Simulation summary

[PET-OMAD-S (machine-learned potential)] In4SbP3 (space group Pm-3m): Hill-averaged shear modulus GH = 29.62 GPa, Young's modulus (Voigt–Reuss–Hill average) = 78.14 GPa, c11 = 159.1 GPa, c12 = 28.35 GPa, c44 = 16.31 GPa, Poisson's ratio (Hill) = 0.319
[PBEsol] hexagonal GaIn2LuO6 (space group P-6m2) (remark: doubtful): hole effective mass (harmonic mean over directions) = 1.770 m_e
[BLYP] tetragonal AlYO2S (space group P4mm): calculated band gap Eg = 3.2 eV
[r²SCAN] rhombohedral CdK4N2 (space group R-3m): density = 2.829 g/cm^3, average nearest-neighbor distance ⟨dNN⟩ = 2.505 angstrom, lattice parameter a = 5.132 angstrom, lattice parameter c = 22.91 angstrom, first-shell ⟨d⟩ at the K site = 3.178 angstrom
[r²SCAN] tetragonal LuBaF5 (space group P4/mmm): density = 7.030 g/cm^3, average nearest-neighbor distance ⟨dNN⟩ = 2.384 angstrom, lattice parameter a = 3.807 angstrom, lattice parameter c = 6.636 angstrom, mean Lu-site bond distance (CN = 8) = 2.261 angstrom
[PBEsol] Hf2ZrTiN4 (space group Pmm2): electron-phonon resistivity at 300 K = 18 μΩ·cm
[M11-L] trigonal Ga2Mo3TiC2 (space group P3m1): density of states within about 0.2 eV of the Fermi energy = 0.474 states/eV per atom
[LDA] Sc2MgO4 (space group R3m): ΔEf = -3.5 eV per atom
[PBEsol] Zn4SSe3 (space group P3m1): calculated band gap Eg = 1.3 eV
[rVV10] Ca4ClF3At4 (space group I-42m): hole effective mass (harmonic mean over directions) = 0.756 m_e, Hill-averaged shear modulus GH = 13.23 GPa, Young's modulus (Voigt–Reuss–Hill average) = 33.97 GPa, highest Γ-point phonon frequency of the simulation cell = 308.4 cm^-1, Poisson's ratio (Hill) = 0.284
[LDA] tetragonal Ni2TiTaGe4 (space group P4mm), 10 GPa: density of states within about 0.2 eV of the Fermi energy = 0.735 states/eV per atom, max. atomic spin moment ms = 0.000 μ_B
[r²SCAN+rVV10] hexagonal WVS2Te2 (space group P-6m2): calculated band gap Eg = 0.0 eV
[AM05] ilmenite-type TiMgO3: cell volume per atom = 10 Å^3/atom [experimental value: volume = 10.25 Å³/atom (diffraction)]
[PBEsol+DMFT] rhombohedral NbTe2 (space group R3m): largest paramagnetic-state d-shell local moment at long times = 0.303 μ_B, largest instantaneous d-shell magnetic moment = 1.760 μ_B, m*/m_band = 1.200
[PET-OMAD-S+D3(BJ) (machine-learned potential)] rhombohedral Cd4BeSeTe4 (space group R3m): ΔEf = -0.3 eV per atom
[LDA] cubic PbRhTa (space group F-43m) (remark: without LO-TO splitting): top zone-centre optical mode = 212 cm^-1
[PBEsol] orthorhombic BaSi6N8O (space group Imm2), 9 GPa: εs = 13
[PBEsol] trigonal La3O2S (space group P-3m1): ΔEf = -2.7 eV per atom
[PET-MAD-S 1.6 (machine-learned potential)] rhombohedral Ga3In2P4Sb (space group R3m): c44 = 32.34 GPa, Poisson's ratio (Hill) = 0.271, Vickers hardness HV from an empirical formula = 5.309 GPa, polycrystalline P-wave velocity = 4.869 km s⁻¹, transverse sound velocity vt of the polycrystalline aggregate = 2.730 km s⁻¹, elastic Debye temperature θD = 313.2 K
[PBEsol] trigonal Cd3N2 (space group P-3m1): cell volume per atom = 15 Å^3/atom
[r²SCAN] Ba4As2HBr (space group R-3m): electron band mass = 0.63 m_e
[MS0] tetragonal InLaCa2N (space group P4/mmm): ΔEf = -0.8 eV per atom
[vdW-DF-C09] tetragonal Mo2Nb (space group P4/mmm): calculated band gap Eg = 0.0 eV
[r²SCAN0] orthorhombic CdCaBaS3 (space group Cmcm): calculated smallest direct gap = 4.370 eV